monoclinic gallia by PBEsol -> cell length a 12.28 Å, unit-cell parameter b 3.047 Å, c 5.810 Å, density 5.895 g/cm³, average nearest-neighbor distance 1.867 Å, β (conventional cell) 103.7 degrees [lab value: a = 4.982, c = 13.433 Å (298 K, on the paper's own axes), density 5.88 g/cm³ (beta)]
SrMg₂As₂ (P3̄m1), point defect Sb_Mg, under -3% of biaxial strain in the (0001) plane (on the ordered crystal's own axes), 1 in 12 by PBE -> cell length a 4.311 Å, c 7.732 Å, average distance from the dopant site to its 4 nearest neighbors 2.888 Å, ΔV_atom/V_atom 2.119 %
MgSnAs₂ (R3m) by PBEsol -> cell length a 4.287 Å, c 20.76 Å
L10 PdPt (P4/mmm) by PBE -> cell length a 2.793 Å, c 3.944 Å
Ta2O5 (Pbam), Hf substituting for Ta, 1 in 8 by PBEsol -> cell length a 5.907 Å, unit-cell parameter b 12.03 Å, c 3.663 Å, average distance from the dopant site to its 5 nearest neighbors 2.002 Å, ΔV_atom/V_atom 6.917 %
FeCoSeTe (Pmm2) by rev-vdW-DF2 -> cell length a 3.716 Å, unit-cell parameter b 3.723 Å, c 5.653 Å, density 6.823 g/cm³, average nearest-neighbor distance 2.334 Å, average spacing between neighboring layers 5.653 Å
InGaTe2 (R-3m), Zn substituting for In, 1 in 7 by PBEsol -> cell length a 4.212 Å, c 20.40 Å, average distance from the dopant site to its 6 nearest neighbors 2.897 Å, ΔV_atom/V_atom -1.899 %
Li (metallic lithium), (11-20) film, about 8 Å thick by PBEsol -> cell length a 3.424 Å, unit-cell parameter b 3.850 Å, average nearest-neighbor distance 2.981 Å, thickness between the outermost atoms 6.466 Å
SnGeSi₂O₈ (Cmm2), point defect H_O (next to 1 Ge, 1 Si and 1 Sn), 12.5% H by r2SCAN -> cell length a 6.279 Å, unit-cell parameter b 6.237 Å, c 5.926 Å, average distance from the dopant site to its 3 nearest neighbors 2.038 Å, ΔV_atom/V_atom 4.788 %
Ge₂Si (F222), under -1% of biaxial strain in the (110) plane ({100} on the underlying cubic axes) by PBEsol -> cell length a 5.551 Å, unit-cell parameter b 5.650 Å, c 16.58 Å
RuNiAl₂ (P4/mmm), point defect Fe_Ni, 25% Fe by PBEsol -> cell length a 2.948 Å, c 5.744 Å, average distance from the dopant site to its 14 nearest neighbors 2.689 Å, ΔV_atom/V_atom -0.388 %
w-BN (P63mc), P substituting for N, 1 in 18 by PBE -> cell length a 2.597 Å, c 4.298 Å, average distance from the dopant site to its 4 nearest neighbors 1.793 Å, ΔV_atom/V_atom 5.083 %
lithium-intercalated graphite (LiC₆), point defect Ni_Li, under -3% of biaxial strain in the (0001) plane, 1 in 6 by PBEsol -> cell length a 4.180 Å, c 3.809 Å, average distance from the dopant site to its 12 nearest neighbors 2.443 Å, ΔV_atom/V_atom 3.507 %
Ta2W2Se7Te (P1) by r²SCAN+D3(BJ) -> cell length a 3.404 Å, unit-cell parameter b 5.885 Å, c 13.60 Å
Cd₃Se₂Te (P3̄m1), point defect Bi_Te, 1 in 4 by r2SCAN -> cell length a 4.077 Å, c 10.34 Å, average distance from the dopant site to its 6 nearest neighbors 3.074 Å, ΔV_atom/V_atom 0.409 %
Na6MnCl8 (Fm-3m) by PBE -> cell length a 11.33 Å, density 2.174 g/cm³, average nearest-neighbor distance 2.710 Å, average distance between Na and its 6 nearest neighbours 2.842 Å [lab value: a = 11.227 Å (Mg6MnO8 type, powder, 300 K, X-ray and neutron diffraction)]
WMo₂Si₆ (C222), point defect Ta_Mo, 12.5% Ta by PBE -> cell length a 4.635 Å, unit-cell parameter b 8.031 Å, c 6.604 Å, average distance from the dopant site to its 10 nearest neighbors 2.652 Å, ΔV_atom/V_atom 0.663 %
brucite (MgH₂O₂) by PBE+D3(BJ) -> cell length a 3.158 Å, c 4.603 Å, density 2.436 g/cm³, average nearest-neighbor distance 1.197 Å, average spacing between neighboring layers 4.603 Å [lab value: a = 3.12, c = 4.73 Å (CdI2 type (C6)), density 2.4 g/cm³ (brucite)]
ordered W₀.₅Mo₀.₅O₃ (P4/n) by PBEsol -> cell length a 5.211 Å, c 7.941 Å
ordered In₀.₈Ga₀.₂As (Cm) by PBE -> cell length a 7.480 Å, unit-cell parameter b 4.318 Å, c 17.81 Å
ordered Zr₀.₅Ti₀.₅Si₂ (F222) by PBEsol -> cell length a 4.919 Å, unit-cell parameter b 8.413 Å, c 8.746 Å, density 4.614 g/cm³, average nearest-neighbor distance 2.590 Å, average distance between Ti and its 10 nearest neighbours 2.741 Å
SnGeSb₄Te₈ (Cm) by PBE+D3(BJ) -> cell length a 27.33 Å, unit-cell parameter b 4.276 Å, c 7.416 Å, density 6.540 g/cm³, average nearest-neighbor distance 2.976 Å, β (conventional cell) 95.30 degrees
Fe₂NiSe₃ (P2₁/m) by rev-vdW-DF2 (remark: doubtful) -> cell length a 5.457 Å, unit-cell parameter b 3.619 Å, c 10.97 Å, density 6.245 g/cm³, average nearest-neighbor distance 2.299 Å, β (conventional cell) 90.97 degrees
GeSi3O8 (P2/m), B substituting for Si (site 1 of 2), 16.7% B by PBE -> cell length a 4.305 Å, unit-cell parameter b 2.746 Å, c 8.715 Å, average distance from the dopant site to its 6 nearest neighbors 1.960 Å, ΔV_atom/V_atom 1.566 %
K₂AgVS₄ (Fddd) by r2SCAN -> cell length a 5.791 Å, unit-cell parameter b 13.02 Å, c 22.29 Å, density 2.888 g/cm³, average nearest-neighbor distance 2.490 Å, average distance between V and its 4 nearest neighbours 2.171 Å [lab value: a = 5.807, b = 12.939, c = 22.296 Å (diffraction, on the paper's own axes)]
zinc metagermanate ilmenite by PBE -> cell length a 5.045 Å, c 14.08 Å [lab value: a = 4.957, c = 13.86 Å (ilmenite type, high-pressure phase)]
Pt₃NiSiGe₃ (Pm), point defect Pd_Pt (next to 4 Ge, 4 Pt and 2 Si), 8.33% Pd by PBEsol -> cell length a 5.562 Å, unit-cell parameter b 3.602 Å, c 6.040 Å, average distance from the dopant site to its 10 nearest neighbors 2.703 Å, ΔV_atom/V_atom -0.051 %
SnSi₂C₃ (Imm2) by PBE -> cell length a 3.242 Å, unit-cell parameter b 9.771 Å, c 4.626 Å
In₅Al₂As₅Sb₂ (R3m), point defect Si_Al (next to 1 As and 3 Sb), 16.7% Si by r2SCAN -> cell length a 4.342 Å, c 73.96 Å, average distance from the dopant site to its 4 nearest neighbors 2.578 Å, ΔV_atom/V_atom 0.183 %
WSiC₂ (P6₃mc) by PBEsol -> cell length a 3.086 Å, c 11.19 Å, density 8.496 g/cm³, average nearest-neighbor distance 1.927 Å, shortest interatomic distance 1.871 Å
RuSi₂ (Fm3̄m) by PBEsol -> cell length a 5.627 Å, density 5.863 g/cm³, average nearest-neighbor distance 2.436 Å, average distance between Ru and its 8 nearest neighbours 2.436 Å
GaBP₂ (R3m), point defect Si_Ga, 1 in 7 by r²SCAN+D3(BJ) -> cell length a 3.484 Å, c 17.57 Å, average distance from the dopant site to its 4 nearest neighbors 2.209 Å, ΔV_atom/V_atom -1.454 %